Task: estimate the DFT (PBEsol) result for Cu₂Zn [I4/mmm].
Answer: a-axis lattice constant 2.633 Å, c 10.45 Å, ρ 8.830 g/cm^3, mean nearest-neighbour (NN) spacing 2.536 Å and shortest interatomic distance d_min 2.524 Å

Q: What does PET-OMAD-S (machine-learned potential) give for MgBe₂As₂ [P3̄m1]?
A: The average volume per atom is 16 Å³/atom.

Q: What does rVV10 give for a neutral O vacancy defect (VO) (site 3 of 6) in NbZr₃O₈ [Pmm2] (24-atom supercell) (remark: doubtful)?
A: The D(E) averaged from about 0.4 eV below to about 0.4 eV above E_F is 0.309 states/eV per atom.

Q: What does r2SCAN+rVV10 give for the ordered TiSi₀.₅Ge₀.₅(100) surface [C2/m] (8.7 Å thick layer)?
A: The D(E) averaged from about 0.2 eV below to about 0.2 eV above E_F is 0.636 states/eV per atom.

Q: What does rigid-ion Morse (force field) give for LiAl5O8 [Pmna]?
A: The average volume per atom is 9 Å³/atom.

Q: What does SevenNet-0 (machine-learned potential) give for the Sc₅InN₆(100) surface [C2/m] (14.3 Å thick layer)?
A: The surface formation energy is 2.3 J m-2.

Q: What does PBE0@PBE give for the In₂AlP₂As(010) surface [Cm] (6.2 Å thick layer)?
A: The ionisation energy is 6.1 eV.

Q: What does PBE+D3(BJ) give for Au4Br3Cl [Imm2]?
A: The average volume per atom is 27 Å³/atom.

Task: estimate the BLYP result for the Ni₃Al₄(001) surface [C2/m] (4.5 Å thick layer).
Answer: D(E) averaged from about 0.2 eV below to about 0.2 eV above E_F 0.566 states/eV per atom

Task: estimate the rev-vdW-DF2 result for Mg substituting for In (next to 1 In and 3 S) in In2Ga2STe3 [P3m1] (12.5% Mg) (remark: doubtful: the moment doesn't fit the electron count, so bands are partly filled on this k-mesh).
Answer: total spin moment per cell 0.557 Bohr magnetons and largest local spin magnetic moment μ_spin 0.025 Bohr magnetons

Task: estimate the PET-MAD-S 1.6 (machine-learned potential) result for the C40 niobium disilicide(0001) surface (4.4 Å thick layer).
Answer: surface formation energy 2.2 J m-2

Task: estimate the HSE06@PBE result for the Cs₂SnBr₂I₄(110) surface [Imm2] (13.7 Å thick layer).
Answer: calculated minimum direct energy gap 1.488 eV
Measurements on Cs2SnBr2I4 (alloy, Fm-3m) find a band gap of 1.4 eV (film, from diffuse reflectance spectra).

Task: estimate the revPBE+D3(BJ) result for AlInGa₂P₃As [Pm].
Answer: directionally averaged hole effective mass (harmonic mean) 0.205 m_e

Q: What does DFT (PBE) give for the (110) surface of C [Fd-3m] (6.3 Å film, hydrogen-capped)?
A: The ionisation energy is 3.3 eV.

Task: estimate the AM05 result for the AuIn₄(100) surface [C2/m] (6.0 Å thick layer).
Answer: workfunction 3.8 eV

Task: estimate the WC result for a neutral As vacancy defect (VAs) (next to 2 Al, 1 Ga and 1 In) in InGaAl₄As₆ [P2] (relative to the pure elements, supercell of 24 atoms) (remark: doubtful: it includes the strain energy of another functional's geometry).
Answer: defect formation enthalpy ΔH_f 3.1 eV

Q: What does DFT (PBEsol) give for the wurtzite indium mononitride(101̄0) surface (9.2 Å thick layer)?
A: The mean nearest-neighbour (NN) spacing is 2.094 Å, the slab thickness between the outermost nuclei is 7.187 Å and the shortest interatomic distance d_min is 2.041 Å.

Task: estimate the HSE06@PBE result for a 2D sheet of arsenic(III) selenide [P2₁/c] (2-layer slab).
Answer: ionisation energy 5.5 eV

Q: What does LAK give for the neutral Fe self-interstitial (Feᵢ) in Zr₂Fe [I4/mcm] (in the iron-rich limit, using a cell of 24 atoms) (remark: doubtful: it includes the strain energy of another functional's geometry)?
A: The defect formation enthalpy ΔH_f is 2.0 eV.

Q: What does revPBE give for the rock-salt aluminium nitride(001) surface (4.0 Å thick layer)?
A: The calculated electronic band gap is 3.1 eV.
Experiment gives bulk AlN (wurtzite, P63mc) a band gap of 6.0 eV (300 K).

Q: What does HSE06@PBE give for the ordered Ga₀.₅Al₀.₅N(112̄0) surface [P3m1] (4.7 Å thick layer)?
A: The ionisation energy is 6.3 eV.

Task: estimate the DFT (PBEsol) result for In8AlGaP2As8 [Pm] (remark: doubtful: it includes the strain energy of another functional's geometry).
Answer: excess enthalpy over a mechanical mixture of R3m In₄AlPAs₄ and R3m In₄GaPAs₄ 0.505 meV/atom

Q: What does PBE+D3(BJ) give for Se-site As (AsSe) in PtSeTe [P3m1] (1/9 substitution)?
A: The a-axis lattice constant is 3.919 Å, the c is 4.889 Å, the mean dopant-site bond length (CN = 3) is 2.571 Å and the relative change in volume per atom is -0.612 %.

Q: What does DFT (LDA) give for the (11-20) surface of GaAlPSb [R3m] (4.1 Å film)?
A: The electron affinity (EA) is 4.0 eV.